DFT results

Within DFT-HSE06, Na2TiF6 (sodium hexafluorotitanate) (space group P-31m) is found to have a calculated largest gap near E_F of 7.264 eV and a calculated E_gap (HOMO-LUMO) of 7.264 eV. Li2NbO3 (space group C2/m) was studied in DFT-HSE06, where its calculated largest gap near E_F equals 2.497 eV and its calculated E_gap (HOMO-LUMO) equals 1.668 eV. A neutral Cd-on-Te antisite (site 1 of 3) in MgCdSTe (space group P3m1) (36-atom cell) was studied in DFT-HSE06, where its calculated largest gap near E_F equals 0.709 eV and its calculated E_gap (HOMO-LUMO) equals 0.553 eV. Within DFT-HSE06, a neutral Hg antisite on the Cd site (HgCd) (next to 3 S and 1 Te) in Cd4HgS3Te2 (space group Cm) (30-atom supercell) is found to have a calculated largest gap near E_F of 0.334 eV and a calculated E_gap (HOMO-LUMO) of 0.334 eV. Within DD-r²SCANH, a Se substitutional on Te (SeTe) in RhTe6Br3 (space group R-3c) (dopant: Se, 8.33%) is found to have a calculated largest gap near E_F of 1.761 eV and a calculated E_gap (HOMO-LUMO) of 1.761 eV. A S substitutional on Se (SSe) in GeSe2 (germanium diselenide) (space group I-42d) (1-in-32 replacement) was studied in r²SCANh, where its calculated largest gap near E_F equals 2.680 eV and its calculated E_gap (HOMO-LUMO) equals 2.680 eV. In experiments on undoped GeSe2 (P21/c), the band gap is 2.74 eV (at an unstated temperature). A neutral vacant Te site (VTe) in LaTeO4F (space group C2/m) (28-atom supercell) was studied in DFT-HSE06, where its calculated largest gap near E_F equals 2.631 eV, its calculated E_gap (HOMO-LUMO) equals 2.631 eV, its total magnetization of the cell equals 2 Bohr magnetons and its maximum local spin moment equals 0.672 Bohr magnetons. Within TPSSh, a neutral Te antisite on the Sr site (TeSr) (next to 2 Ge, 3 I and 1 Te) in Sr4GeTeI2 (space group P2/m) (32-atom supercell) is found to have a calculated largest gap near E_F of 0.928 eV and a calculated E_gap (HOMO-LUMO) of 0.928 eV.